First-principles data

compound; symmetry; functional; remark; highest-frequency Γ mode without LO–TO splitting [1/cm]; observed
cubic ScSr2SbO6; #225; r²SCAN; without LO-TO splitting; 824; -
KAgTe; P63/mmc; r2SCAN+rVV10; without LO-TO splitting; 148; -
HgBeTe2; I-42d; r²SCAN; without LO-TO splitting; 446; -
rhombohedral calcium bismuth bromide Ca2BiBr; #166; r2SCAN+rVV10; without LO-TO splitting; 203; -
rhombohedral barium bismuth iodide Ba2BiI; #166; r2SCAN+rVV10; without LO-TO splitting; 105; -
monoclinic potassium zirconium fluoride K2ZrF6; #15; r2SCAN+rVV10; without LO-TO splitting; 544; -
hexagonal potassium gallium germanide KGaGe; #194; r2SCAN+rVV10; without LO-TO splitting; 277; -
Li2SiF6; P321; r2SCAN+rVV10; without LO-TO splitting; 807; -
cubic Rb2SiF6; #225; r²SCAN; without LO-TO splitting; 726; highest zone-centre phonon 732 cm⁻¹ (powder, infrared absorption in Nujol mull)
cubic magnesium tin fluoride MgSnF6; #225; PBEsol; without LO-TO splitting; 638; -
cubic Cs2SiF6; #225; r²SCAN; without LO-TO splitting; 718; highest zone-centre phonon 723 cm⁻¹ (powder, infrared absorption in Nujol mull)
hexagonal potassium zinc antimonide KZnSb; #194; r2SCAN+rVV10; without LO-TO splitting; 212; -